DFT results

Al$_{2}$Zr$_{5}$C$_{3}$ [R-3m, no. 166], (11-20) biaxial strain, ε$_{∥}$ = +1.6%, ε$_{⊥}$ = 0 by PET-MAD-S 1.6 (machine-learned potential) -> energy relative to the unstrained structure 8.145 meV per atom, average of the two in-plane principal stresses (tension taken as positive) 4.790 GPa
θ-Al$_{2}$O$_{3}$ [C2/m, no. 12] by HSE06@PBE -> theoretical lowest direct bandgap 7.021 eV [experimental value: Al2O3 (α (corundum), R-3c): band gap = 9.0 eV (approximate value)]
pre-perovskite TiPbO$_{3}$ by r2SCANh -> theoretical lowest direct bandgap 3.514 eV
Co$_{8}$Nb$_{3}$Ti [P-4m2, no. 115] by PBEsol -> E$_{form}$ -0.24 eV/atom
Ga$_{2}$NAs [R3m, no. 160] by HSE06 -> theoretical band gap 0.00 eV
cubic PbCsBr$_{3}$ [Pm-3m, no. 221] by PBEsol -> polycrystalline shear modulus in the Voigt-Reuss-Hill approximation 8.63 GPa, Hill-averaged Young's modulus 22.83 GPa, elastic tensor component C$_{11}$ 51.79 GPa, elastic tensor component C$_{12}$ 6.41 GPa, elastic tensor component C$_{44}$ 3.90 GPa [experimental value: C44 = 2.45 GPa (at 420 K, by inelastic neutron scattering, on a single crystal); PbCsBr3 (Pnma): Young's modulus = 15.8 GPa]
Cr$_{3}$TiS$_{6}$ [R3, no. 146] by PBEsol -> DOS within ~0.2 eV of E$_{F}$ 0.379 states/eV per atom, spin polarization near E$_{F}$ -91.78 %
In3ScAl2N6 [P31m] by r2SCAN -> static dielectric constant κ 10.9
ordered Cd$_{0.75}$Zn$_{0.25}$Se [P-43m, no. 215] by HSE06@PBE -> theoretical band gap 1.43 eV
Ru$_{2}$Ta$_{4}$C$_{3}$N$_{3}$ [P-62m, no. 189] by r2SCAN (remark: doubtful: it includes the strain energy of another functional's geometry) -> E$_{form}$ -0.48 eV/atom
zinc-blende InSb [F-43m, no. 216] by vdW-DF2 -> polycrystalline shear modulus in the Voigt-Reuss-Hill approximation 14.44 GPa, Hill-averaged Young's modulus 36.62 GPa, elastic tensor component C$_{11}$ 39.31 GPa, elastic tensor component C$_{12}$ 19.86 GPa, elastic tensor component C$_{44}$ 18.81 GPa, Voigt-Reuss-Hill Poisson ratio ν$_{VRH}$ 0.268 [experimental value: shear modulus = 22.1 GPa (isotropic average of measured elastic constants), Young's modulus = 61.9 GPa (zincblende, isotropic polycrystal average), C11 = 67.2 GPa (ZnS type, single crystal, adiabatic), C12 = 36.7 GPa (zincblende, 298 K), C44 = 30.2 GPa (cubic, single crystal, 298 K), Poisson's ratio = 0.27 (sphalerite)]
Co2NF [P-4m2] by PBEsol -> E$_{form}$ -0.46 eV/atom